DFT results

β-SrCN2 by TPSS -> calculated band gap E_g 3.60 eV
rhombohedral TiSi3C4 in R3m, under 16 GPa by HSE06 -> calculated band gap E_g 1.92 eV
A15 Fe in Pm-3n, +2.4% biaxial strain in the (001) plane, other dimensions held by mTASK -> calculated band gap E_g 0.00 eV [measured: unstrained Fe (Im-3m): band gap = 0 eV (a metal, no gap)]
K2PdH6 in Fm-3m by PBEsol+DMFT -> calculated band gap E_g 3.23 eV